According to WC, CuRuVZn [F4̄3m, no. 216] has a magnetic moment per atom of 0.1 Bohr magnetons per atom.

According to WC, Co₅Cu [P6̄2m, no. 189] has a magnetic moment per atom of 1.3 Bohr magnetons per atom.

According to DFT-PBEsol, GdOSi [C2/m, no. 12] ([112̄0] axis strained uniaxially by +2%) has a magnetic moment per atom of 0.0 Bohr magnetons per atom.

At the TASK level, CuFeI₄ [I4̄, no. 82] (remark: not the ground state) shows a magnetic moment per atom of 0.8 Bohr magnetons per atom.

According to hybrid DFT (HSE06), S₆Te₂V₃W [P3m1, no. 156] has a magnetic moment per atom of 0.3 Bohr magnetons per atom.

At the TM level, Fe₃Ga [Immm, no. 71] ([010] axis strained uniaxially by +2%) shows a magnetic moment per atom of 1.8 Bohr magnetons per atom.

At the OFR2 level, MnCrB2 [Amm2] (on the lattice of WCrB2) shows a magnetic moment per atom of 0.7 Bohr magnetons per atom.

According to rVV10, S₂Se₂TiV [P3̄m1, no. 164] has a magnetic moment per atom of 0.1 Bohr magnetons per atom.

At the mBEEF level, corundum O₃V₂ ((112̄0) plane strained biaxially by +2%, remaining dimensions unchanged) shows a magnetic moment per atom of 0.8 Bohr magnetons per atom.

At the DFT (LDA) level, FeGe₂IrSr [F222, no. 22] shows a magnetic moment per atom of 0.2 Bohr magnetons per atom.

According to LDA (VWN), Sc6CuP2 [P-62m] has a magnetic moment per atom of 0.0 Bohr magnetons per atom.

At the DFT (LDA) level, CuAu-I-type MnPd ([110] axis strained uniaxially by -0.75%) shows a magnetic moment per atom of 0.0 Bohr magnetons per atom.

In experiments on Co2FeGa (Fm-3m), the saturation moment per atom is 1.292 μB. At the r²SCAN+SOC level, Heusler Co₂FeGa shows a magnetic moment per atom of 1.3 Bohr magnetons per atom.

At the rev-vdW-DF2 level, Co3Ag2Sn [C2/m] shows a magnetic moment per atom of 0.8 Bohr magnetons per atom.

At the DFT-PBEsol level, AuInNi [F4̄3m, no. 216] (in the AuAgIn lattice) shows a magnetic moment per atom of 0.0 Bohr magnetons per atom.

At the AM05 level, MnNi₂Sc₂Sn [P3̄m1, no. 164] (in the Sc₂MnRu₂Sn lattice) shows a magnetic moment per atom of 0.6 Bohr magnetons per atom.

According to hybrid DFT (HSE06), AgNi₅ [P4/mmm, no. 123] (in the Pd₅Ag lattice) (remark: doubtful: a control may not isolate what it is meant to, or may not be quite as described) has a magnetic moment per atom of 0.8 Bohr magnetons per atom.

At the MS-B86bl level, spinel GeNi₂O₄ (at a pressure of 8 GPa) shows a magnetic moment per atom of 0.6 Bohr magnetons per atom.

According to DFT (LDA), BaCrNiAs2 [I-4m2] (+2.4% biaxial strain in the (100) plane) has a magnetic moment per atom of 0.4 Bohr magnetons per atom.

According to BLYP, PtV [Pm3̄m, no. 221] (in the VRu lattice) has a magnetic moment per atom of 0.9 Bohr magnetons per atom.

According to HISS, CoRh3O8 [R-3m] has a magnetic moment per atom of 0.3 Bohr magnetons per atom.

According to PBEsol+SOC, B₂CoMn₂ [Cmmm, no. 65] has a magnetic moment per atom of 1.1 Bohr magnetons per atom.

At the DFT (LDA) level, rutile O₂V [P4₂/mnm, no. 136] (+1.5% (110) biaxial strain) shows a magnetic moment per atom of 0.3 Bohr magnetons per atom.

According to DFT-PBEsol, AgCoIn2Bi2 [F222] has a magnetic moment per atom of 0.1 Bohr magnetons per atom.